First-principles data

Compound	Space group	System	Functional	Remark	Result	observed
ordered Na₀.₅Li₀.₅AuF₄	C2/m	+3.6% isotropic strain within the (001) plane	SevenNet-0 (machine-learned potential)	-	elastic strain energy 7.483 meV per atom; average in-plane stress (σ_xx + σ_yy)/2 (tensile > 0) 2.024 GPa	-
AlB2-type HfB2	P6/mmm	-	DFT (r2SCAN)	-	intrinsic resistivity at 300 K 5.0 μΩ-cm	resistivity 10 μΩ cm
Co1 Ga1 Hf1 Ru1	F4̄3m	-	hybrid DFT (HSE06)	-	formation enthalpy -0.60 eV atom⁻¹	-
ordered AgGaS₁.₅Te₀.₅	C2	-	GLLB-SC	-	calculated E_gap 1.83 eV	-
YNi3Al2	Cmmm	on the lattice of YNi3Ga2	DFT (r2SCAN)	-	density of states within about 0.2 eV of the Fermi energy 0.713 states/eV per atom; free-carrier plasma energy averaged over all directions 5.217 eV; direction-averaged ρλ 9.102 10⁻¹⁶ Ω m²	-
Cd2 Hg5 Te7	R3m	-	PET-OMat-S (machine-learned potential)	-	formation enthalpy -0.25 eV atom⁻¹	-
ordered Ga₀.₈Al₀.₂N	I4̄	-	PET-OMAD-S (machine-learned potential)	-	bulk modulus 183 GPa	-
ordered PdAl₀.₅Ga₀.₅Te₄	P1̄	-	DFT (r2SCAN)	doubtful: this method may have relaxed the cell to another structure than the given one	density of states within about 0.4 eV of the Fermi energy 0.446 states/eV per atom; G_Hill 15.42 GPa; E_VRH 41.56 GPa; maximum zone-centre phonon frequency ω_max of the modelled cell 268.3 cm-1; mixing enthalpy with respect to C2/m PdAlTe₄ and C2/m PdGaTe₄ 1.668 meV per atom	-
PtZn	P4/nmm	-	PET-MAD-S 1.6 (machine-learned potential)	-	mean atomic volume 14.7 Å3/atom	PtZn (P4/mmm): volume 14.40 Å³/atom (diffraction)
ordered Cs₂PtSTe₀.₅Se₀.₅	Cm	P = 8 GPa	DD-PBE0	-	calculated E_gap 2.07 eV	-
Ge2 Pd6 Si1	P6̄	-	DFT (LDA)	-	density of states within about 0.2 eV of the Fermi energy 0.202 states/eV per atom	-
Ag1 Nb5	Cmmm	at the lattice parameters of Nb₅Cu	DFT-PBEsol	-	density of states within about 0.2 eV of the Fermi energy 0.919 states/eV per atom	-